Calculated properties

DD-PBE0 run on SrPbLaTaO6 (space group Cm), on the lattice of BaSrLaTaO6 finished: theoretical bandgap energy = 4.68 eV
N12 run on MnPb2 (space group I4/mcm) (remark: not the ground state) finished: atomic volume = 22.1 Å3/atom
DFT-PBEsol run on Ti2TaNbC4 (space group P4mm) finished: C33 = 642.0 GPa, C44 = 186.6 GPa, isotropic Poisson ratio (VRH) = 0.207, polycrystalline longitudinal sound velocity = 8.446 km s⁻¹, isotropic aggregate V_S = 5.135 km s⁻¹, Debye temperature (elastic) = 771.5 K
mBEEF run on CaYIr4 (space group F-43m) finished: atomic volume = 17.4 Å3/atom
HSE06+BSE run on Y3GaO6 (space group Cmc2_1), at p = 4 GPa finished: index of refraction n at a wavelength of 589 nm accounting for electron-hole attraction = 2.051
DFT-HSE06 run on CdAl4As4Te (space group R3m) finished: formation enthalpy = -0.56 eV atom⁻¹
LMBJ run on monocalcium aluminate (space group P2_1/m) finished: theoretical lowest direct band-gap energy E_dir = 7.404 eV
HISS run on Nb3Cr (space group Immm) finished: atomic volume = 16.3 Å3/atom
r²SCAN+D3(BJ) run on La2InSi2 (space group Immm) finished: atomic volume = 24.9 Å3/atom
DFT-HSE06 run on Ba2Cu3S5 (space group Cmmm) finished: atomic volume = 24.3 Å3/atom
HSE12s run on L12 CrNi3 (space group Pm-3m) (remark: doubtful: the cell isn't fully relaxed) finished: electronic DOS in a window of about ±0.4 eV centered on the Fermi energy = 0.214 states/eV per atom, spin polarization around the Fermi energy = -10.63 %, maximum local spin moment = 4.047 μB
DFT-PBEsol run on cadmium cyanamide (space group R-3m) finished: atomic volume = 13.1 Å3/atom; vs measured: volume = 13.10 Å³/atom (diffraction)
DFT (LDA) run on MgZn2S3 (space group P3m1), under biaxial strain of +1% in the (0001) plane, other dimensions fixed finished: elastic strain energy = 2.310 meV/atom, direction-averaged in-plane stress σ_ip (positive for tension) = 1.836 GPa
PET-MAD-S 1.6+D3(BJ) (machine-learned potential) run on CdZnGeSe4 (space group I-4) finished: atomic volume = 25.1 Å3/atom
AK13 run on ordered Cd0.6Zn0.4Te (space group I-4m2) finished: electron effective mass = 0.17 m0
PET-OMAD-S+D3(BJ) (machine-learned potential) run on Cs2InGaH4 (space group Amm2) finished: Hill-averaged shear modulus G_H = 6.59 GPa, aggregate Young's modulus Y (VRH) = 17.59 GPa, isotropic Poisson ratio (VRH) = 0.334, polycrystalline longitudinal sound velocity = 2.479 km s⁻¹, isotropic aggregate V_S = 1.237 km s⁻¹, Debye temperature (elastic) = 147.7 K
DFT-r2SCAN run on KLi2Bi (space group Pmmn) finished: atomic volume = 29.1 Å3/atom
DFT-HSE06 run on ScCdNi4 (space group F-43m), -2% [001] uniaxial strain finished: electronic DOS in a window of about ±0.2 eV centered on the Fermi energy = 0.441 states/eV per atom, elastic strain energy = 2.197 meV/atom, uniaxial tensile stress (negative in compression) = -2.756 GPa
vdW-DF-cx run on CaMgVI6 (space group P312), (0001) in-plane biaxial strain of +2% finished: magnetization M = 0.33 μ_B/atom
DFT-HSE06 run on LuInOS (space group Cmme) finished: atomic volume = 19.3 Å3/atom
DFT-PBEsol run on LaRh2Zn3 (space group P6/mmm) finished: electronic DOS in a window of about ±0.4 eV centered on the Fermi energy = 0.563 states/eV per atom
PET-OMat-S (machine-learned potential) run on chalcopyrite silver aluminum sulfide, (110) in-plane biaxial strain of +1.2% finished: lowest ω_opt(Γ) (< 0 if imaginary) = 35.55 cm^-1
MACE-MPA-0 (machine-learned potential) run on ScIr2Ga2 (space group I4/mmm), on the lattice of LaIr2Ga2 finished: lowest ω_opt(Γ) (< 0 if imaginary) = -81.55 cm^-1
DFT-PBEsol run on MoFe3Si2 (space group P4/mmm) finished: lowest ω_opt(Γ) (< 0 if imaginary) = 143.8 cm^-1